DFT results

compound & symmetry & system & theory & remark & incompressibility [GPa] & experiment \\
\hline
UIr6Ge6 & P6/mmm & - & SevenNet-l3i5 (machine-learned potential) & not the ground state & 200 & - \\
C5H3I2N & Fmm2 & - & rVV10 & - & 14 & - \\
SrBaO$_4$ & C2/m & - & AM05 & - & 78 & - \\
Fe$_3$PtMn$_4$ & Pmmm & - & PET-OMat-S (machine-learned potential) & - & 65 & - \\
Sr$_6$SnO$_8$ & Fm$\bar{3}$m & - & SevenNet-0 (machine-learned potential) & - & 85 & - \\
RbBeSb & P63/mmc & - & PET-OMAD-S (machine-learned potential) & - & 32 & - \\
CsYbS2 & P63/mmc & - & DFT (r2SCAN) & - & 48 & - \\
ZrTi$_2$Nb$_6$ & C2/m & - & DFT (PBEsol) & - & 150 & - \\
RuGe$_4$ & P3$_1$21 & - & DFT (r2SCAN) & - & 111 & - \\
Cd$_3$Y$_4$Fe$_2$ & P2/m & on the lattice of Mg3Y4Fe2 & DFT (r2SCAN) & - & 44 & - \\
Sb$_8$S$_9$ & R$\bar{3}$m & - & SevenNet-l3i5+D3(BJ) (machine-learned potential) & - & 51 & - \\
Cr$_5$Fe$_3$ & Cmmm & - & DFT-LDA & doubtful & 307 & - \\
ScGa$_3$C$_3$ & P6$_3$/mmc & - & DFT (PBEsol) & - & 165 & - \\
Rb$_2$TeO$_2$F$_4$ & I4/m & - & DFT (r2SCAN) & - & 14 & - \\
SnS & P$\bar{6}$m2 & - & PET-OMat-S (machine-learned potential) & - & 48 & SnS (alpha): bulk modulus 36.6 GPa \\
Nb$_3$WAl$_2$B$_2$ & P3m1 & - & DFT (PBEsol) & - & 173 & - \\
BaMnAs & P4/nmm & at 4.5 GPa & hybrid DFT (HSE06) & doubtful: it relaxed to a cell whose proportions differ from the given one's by over 8% & 45 & - \\
Ge$_2$HfSiO$_8$ & Pmmm & - & MACE-MPA-0+D3(BJ) (machine-learned potential) & - & 225 & - \\
La$_2$Ir$_3$CuZn$_4$ & P$\bar{4}$m2 & - & DFT (r2SCAN) & - & 120 & - \\
Li$_4$IrAuIn$_2$ & P$\bar{6}$m2 & - & PET-MAD-S 1.6 (machine-learned potential) & - & 57 & - \\
InSc$_2$Al$_4$N$_7$ & R3m & - & PET-MAD-S 1.6 (machine-learned potential) & - & 173 & - \\
MnFe8Ni3 & Pmmm & on the lattice of MnFe8Pd3 & DFT (r2SCAN) & - & 93 & - \\
In$_2$Al$_3$AsBi$_4$ & R3m & on the lattice of In2Al3AsSb4 & DFT (r2SCAN) & - & 61 & - \\
TaFe2P2 & P-3m1 & - & SevenNet-l3i5 (machine-learned potential) & - & 215 & - \\
Sr$_4$CaTe$_5$ & R$\bar{3}$m & - & SevenNet-l3i5 (machine-learned potential) & - & 33 & - \\
Os$_2$B$_3$ & P6$_3$/mmc & - & DFT (PBEsol) & - & 357 & bulk modulus 397 GPa (powder, synchrotron XRD in a diamond anvil cell to 358 GPa) \\
PtPdZnGa & P4mm & on the lattice of PtPdAgGa & PET-OMAD-S (machine-learned potential) & - & 122 & - \\
ZrAuSn & Pnma & - & PET-OMAD-S (machine-learned potential) & - & 123 & - \\
Co$_3$Mn$_2$Pd$_2$Ni & P$\bar{4}$m2 & - & MACE-MPA-0 (machine-learned potential) & - & 144 & - \\
AuCu$_4$ & I4/mmm & - & PET-MAD-S 1.6 (machine-learned potential) & - & 135 & - \\
GaAlSb$_2$ & Cm & - & MACE-MPA-0 (machine-learned potential) & - & 51 & - \\
MgZr$_3$N & Pm$\bar{3}$m & - & vdW-DF-cx & - & 134 & - \\